DFT results

* MoWTe4, atomically thin sheet, +0.75% biaxial strain in its plane: LDA (remark: without LO-TO splitting) maximum zone-center phonon frequency (no LO-TO splitting) 290 1/cm
* NaLiSO4 (space group P63, No. 173): MACE-MPA-0 (machine-learned potential) (remark: without LO-TO splitting) maximum zone-center phonon frequency (no LO-TO splitting) 1151 1/cm
* CuAl (space group P4/mmm, No. 123), on the lattice of TiAl: PBE+rVV10L (remark: without LO-TO splitting) maximum zone-center phonon frequency (no LO-TO splitting) 142 1/cm
* tetragonal SiS2 (space group I-42d, No. 122), on the lattice of GeS2: GGA-PBEsol (remark: without LO-TO splitting) maximum zone-center phonon frequency (no LO-TO splitting) 520 1/cm [experiment: unstrained SiS2 (bulk chain structure of edge-sharing tetrahedra, Ibam): highest zone-centre phonon = 630 cm⁻¹ (Raman)]